DFT results

With PET-MAD-S 1.6 (machine-learned potential), we obtain for hexagonal ZrBeSi in P63/mmc an atomic volume of 15 A^3/atom.

When unstrained SiC (27-layer polytype, R3m) is measured, the volume is 10.34 Å³/atom (diffraction). Calculations on orthorhombic SiC in Imm2 (-4.5% biaxial strain in the (001) plane) with GFN1-xTB (tight binding) yield an atomic volume of 11 A^3/atom.

Calculations on In2GaAlN4 in P3m1 (-1% biaxial strain in the (0001) plane) with GFN1-xTB (tight binding) yield an atomic volume of 15 A^3/atom.

With MACE-MPA-0+D3(BJ) (machine-learned potential), we obtain for tetragonal Ruddlesden-Popper Sr3Hf2O7 (-0.8% biaxial strain in the (001) plane) an atomic volume of 15 A^3/atom.

Calculations on Hf2SiN4 in I-42d with DFT (PBE) yield an atomic volume of 13 A^3/atom.

With rigid-ion Morse (force field), we obtain for Ge3SiO8 in P2/m (-1% biaxial strain in the (100) plane) an atomic volume of 9 A^3/atom.

With DFT (PBE), we obtain for triclinic Hf3ZrO8 in P-1 an atomic volume of 11 A^3/atom.

Calculations on monoclinic YSc2AlN4 in P2/m with DFT (PBE) yield an atomic volume of 12 A^3/atom.

Calculations on monoclinic NiPdSi2 in P21/m with DFT (PBEsol) yield an atomic volume of 13 A^3/atom.

With DFT (PBEsol), we obtain for rhombohedral NbBSn2 in R3m an atomic volume of 19 A^3/atom.

Calculations on trigonal Ga2AlN3 in P3m1 with DFT (PBEsol) yield an atomic volume of 11 A^3/atom.

Calculations on orthorhombic InGa2AlSb4 in Pmm2 (-1% uniaxial strain along [100]) with DFT (PBEsol) yield an atomic volume of 30 A^3/atom.

Measurements on GaAs (F-43m) find a volume of 22.59 Å³/atom (diffraction). With DFT (r2SCAN), we obtain for zinc-blende GaAs in F-43m an atomic volume of 23 A^3/atom.

Calculations on orthorhombic GeSc2Se2Te2 in Imm2 (+1% uniaxial strain along [010]) with DFT (PBEsol) yield an atomic volume of 25 A^3/atom.

With DFT-LDA, we obtain for orthorhombic ZrPt2Si3 in Pmc21 an atomic volume of 16 A^3/atom.

With MACE-MPA-0 (machine-learned potential), we obtain for tetragonal InGaSe2 in P4/mmm an atomic volume of 24 A^3/atom.